According to DFT-PBEsol, InGaAl2N4 (I-42m) has a calculated energy band gap of 1.87 eV.
At the DFT-PBEsol level, Mg2Cd2Zn2Se5S (#5) shows a calculated energy band gap of 1.28 eV.
According to DFT-HSE06, MgCdS2 (R3m) has a calculated energy band gap of 2.80 eV.
At the DFT-HSE06 level, TiIrCuAl6 (P4mm) shows a calculated energy band gap of 0.00 eV.
According to DFT-HSE06, ZnCrF6 (#148) has a calculated energy band gap of 3.16 eV.
According to MS1, GeSi6C (#160) has a calculated energy band gap of 0.00 eV.
According to DFT-r2SCAN, CuAuSn (#129) has a calculated energy band gap of 0.00 eV.
At the LDA+SOC level, ordered SrSe0.5S0.5 (#123) shows a calculated energy band gap of 2.09 eV.
According to DFT-HSE06, MnP-type PdSi (Pnma) (-3% biaxial strain in the (001) plane, other dimensions held) has a calculated energy band gap of 0.00 eV. In the lab, unstrained PdSi (B31, Pnma) shows a band gap of 0 eV (a metal, no gap).
According to DFT (LDA), ordered Ga0.5Al0.5As (#156) (under biaxial strain of +0.5% in the (0001) plane) has a calculated energy band gap of 0.65 eV.
According to DFT-HSE06, CaMg3O4 (#65) has a calculated energy band gap of 5.77 eV.
According to DFT-HSE06, TiVGe (#129) (shear strain of +3.6% between the [001] and [110] directions) has a calculated energy band gap of 0.00 eV.
According to DFT-PBEsol, ZrRuSi2 (#166) (keeping the ZrCoSi2 lattice) has a calculated energy band gap of 0.00 eV.
At the DFT-r2SCAN level, CdAl4P4Se (#160) shows a calculated energy band gap of 1.87 eV.
At the DFT (LDA) level, Y2Ir2Zn (#71) shows a calculated energy band gap of 0.00 eV.
At the DFT-HSE06 level, cuprous fluoride (CuF) (#139) (remark: doubtful) shows a calculated energy band gap of 0.44 eV.
At the rVV10 level, Sn2NbS3Se3 (#156) (at p = 2 GPa) shows a calculated energy band gap of 0.00 eV.
At the DFT-HSE06 level, Hg3ZnSe4 (Amm2) (at 2 GPa) shows a calculated energy band gap of 0.37 eV.
At the rVV10 level, Co2NiSn3 (#12) (keeping the Co2NiAl3 lattice) shows a calculated energy band gap of 0.00 eV.
According to DFT (LDA), ordered Ta0.2Nb0.8N (#187) has a calculated energy band gap of 0.00 eV.
According to HISS+SOC, In6AlAs6Sb (#160) (at p = 4 GPa) has a calculated energy band gap of 0.31 eV.
According to GAM, ZrSi7 (Fm-3m) has a calculated energy band gap of 0.00 eV.
According to r2SCAN50, lead sesquioxide (Pb2O3) (#14) (at p = 12 GPa) has a calculated energy band gap of 4.34 eV.
At the r2SCAN-L level, VTaNb (#107) shows a calculated energy band gap of 0.00 eV.
At the rev-vdW-DF2 level, Y2Sc (#63) shows a calculated energy band gap of 0.00 eV.
According to DFT-r2SCAN, NiSi2P3 (#44) (+2% [100] uniaxial strain) has a calculated energy band gap of 0.00 eV.
At the HSEsol level, HgMg4STe4 (#160) shows a calculated energy band gap of 1.38 eV.
At the HSEsol level, MgScCu2 (#225) shows a calculated energy band gap of 0.00 eV.
At the rev-vdW-DF2 level, ZnCdSSe (#8) shows a calculated energy band gap of 0.84 eV. When Cd0.5Zn0.5S0.5Se0.5 (wurtzite, P63mc) is measured, the band gap is 2.43 eV (film, 300 K, optical transmission).
According to HSE06@PBE, MgCN2 (R-3m) (at 12 GPa) has a calculated energy band gap of 4.88 eV.
At the HISS+SOC level, Ga4NP2As (R3m) shows a calculated energy band gap of 0.00 eV.
According to DFT-r2SCAN, Mg3Mn3Se4Te2 (#156) (under biaxial strain of +3% in the (0001) plane) (remark: not the ground state) has a calculated energy band gap of 0.97 eV.